First-principles data

[DFT (PBE)] AlAs(1 1 0) slab, 8.0 Å thick layer: calculated band gap = 1.2 eV [measured: bulk AlAs (F-43m): band gap 2.23 eV]
[DFT (PBEsol)] CoICl, nanosheet: net magnetic moment = 0.5 μB per atom
[DFT (PBEsol)] Ge₃SiO₈ (space group #5), bismuth-on-germanium substitution (site 2 of 2), 8.33% Bi doping: calculated widest gap near the Fermi level = 2.082 eV, calculated gap between filled and empty levels = 0.378 eV
[HSE06@PBE] MgGeO₃(0 0 1) slab (space group #12), 17.8 Å thick layer: calculated smallest direct gap = 4.112 eV [measured: bulk MgGeO3 (Pbca): optical gap 5.68 eV (polycrystal, 295 K, diffuse reflectance)]
[DFT (PBE)] Fe₂Co (space group #67): density of states within about 0.2 eV of the Fermi level = 1.047 states/eV per atom, spin polarisation near the Fermi level = -29.51 %, largest spin moment on one atom = 2.526 μB
[r2SCAN+D3(BJ)] Mg₃RuC₄(1 0 0) slab (space group #71), 6.8 Å thick layer: work function = 3.5 eV
[SCAN] scheelite-type AgReO₄(0 0 1) slab, 5.7 Å thick layer: electron affinity = 5.1 eV
[r2SCAN meta-GGA] alpha-V₂O₅(0 1 0) slab, 17.3 Å thick layer (remark: doubtful: it includes the strain energy of another functional's geometry): surface energy = 0.7 J/m²
[DFT (PBEsol)] InGaS3 (space group R32), Cd substituting for In, 1 in 6: lattice constant a = 6.360 Å, lattice constant c = 17.11 Å, mean distance from the doped site to its 6 nearest neighbours = 2.636 Å, change in volume per atom = 0.028 %
[SevenNet-0 (machine-learned potential)] ScAuGe(112̄0) slab (space group #186), 4.4 Å thick layer: surface energy = 1.0 J/m²
[r2SCAN+D3(BJ)] ScAlSe₃ (space group #156): mean electron effective mass = 0.59 electron masses
[DFT (PBEsol)] 2H-SiGe(112̄0) slab, d_slab = 7.9 Å, hydrogen termination: electron affinity = 3.1 eV
[DFT (PBEsol)] TiMoN₂ (space group #164): bulk modulus = 335 GPa
[r2SCAN+D3(BJ)] Ga₃PSb₂(1 0 0) slab (space group #119), 8.5 Å thick layer: electron affinity = 4.2 eV
[r2SCAN meta-GGA] MoB₂ (space group #194), neutral boron vacancy (site 3 of 3), 48-atom host supercell: mean outward shift of the defect site's first shell of neighbours = -0.068 Å, largest shift of a host atom = 0.068 Å
[DFT (PBEsol)] ThSb₂ (space group #67), tin-on-antimony substitution (5-fold site), (110)-oriented, in-plane biaxial strain of +1.5%, 1 of 16 sites doped: substitution energy = 1.1 eV